Calculated properties

Crystal & Symmetry & Case & lab value & Method & Remark & Highest optical phonon frequency at Γ [cm⁻¹] \\
\hline
CrNb5 & Cmmm & - & - & SevenNet-l3i5 (machine-learned potential) & without LO-TO splitting & 248 \\
GaAlNSb & P-4m2 & - & - & PET-OMat-S (machine-learned potential) & without LO-TO splitting & 756 \\
SnZn2GeP4 & I-4 & applied [100]–[001] shear of +2.4% & - & r2SCAN & without LO-TO splitting & 375 \\
AlCo3Sc2 & R-3m & - & - & PET-OMat-S (machine-learned potential) & without LO-TO splitting & 430 \\
Al4Sb3As & R-3m & at 3 GPa & - & PET-MAD-S 1.6 (machine-learned potential) & without LO-TO splitting & 287 \\
NiRuHfSc & F-43m & - & - & HSE06 & without LO-TO splitting & 250 \\
CoIrRuNb & Pmmm & -0.8% equibiaxial strain in (001) & - & MACE-MPA-0 (machine-learned potential) & without LO-TO splitting & 205 \\
ZnIr3Y2 & R-3m & - & - & PBEsol & without LO-TO splitting & 285 \\
CuNb5 & P4/mmm & - & - & PBEsol & without LO-TO splitting & 230 \\
NaAgAsCl6 & C2 & - & - & PBEsol & without LO-TO splitting & 286 \\
Mg3CdS4 & P-43m & - & - & PBEsol & without LO-TO splitting & 340 \\
AlV3 & P4/mmm & (100)-plane biaxial strain: -2.4%, cell clamped out of plane & - & MACE-MPA-0 (machine-learned potential) & without LO-TO splitting & 331 \\
SnAlAgTe4 & I-4 & - & - & r2SCAN & without LO-TO splitting & 311 \\
Mo3SSe5 & P3m1 & - & - & rVV10 & without LO-TO splitting & 352 \\
Ru2SrO6 & P-31m & -1.6% equibiaxial strain in (10-10) & unstrained Ru2SrO6 (layered hexagonal, Ru honeycomb, P-31m): highest zone-centre phonon = 632.5 cm⁻¹ (powder, 300 K, polarized Raman) & PET-MAD-S 1.6 (machine-learned potential) & without LO-TO splitting & 656 \\
ScSBr & C2/m & - & - & BEEF-vdW & without LO-TO splitting & 325 \\
BiO2 & C2/c & uniaxially strained by +3% along [001] & - & r²SCAN+D4 & without LO-TO splitting & 670 \\
ordered Hf0.5Zr0.5S2 & P2/m & uniaxially strained by -1% along [010] & - & HSE06+D3 & without LO-TO splitting & 357 \\
SrClBr & R-3m & - & - & SevenNet-0 (machine-learned potential) & without LO-TO splitting & 160 \\
Ti2HfSiC4 & P3m1 & +0.8% equibiaxial strain in (0001) & - & r2SCAN & without LO-TO splitting & 823 \\
Sn3TiS6Te2 & P3m1 & - & - & r²SCAN+D3(BJ) & without LO-TO splitting & 352 \\
AlIn2Y2N5 & R-3m & applied [0001]–[11-20] shear of +4.5% & - & PBEsol & without LO-TO splitting & 627 \\
F & P63/m & P = 2 GPa & - & LDA & without LO-TO splitting & 973 \\
HfLa2SrO6 & R-3 & - & - & r2SCAN & without LO-TO splitting & 667 \\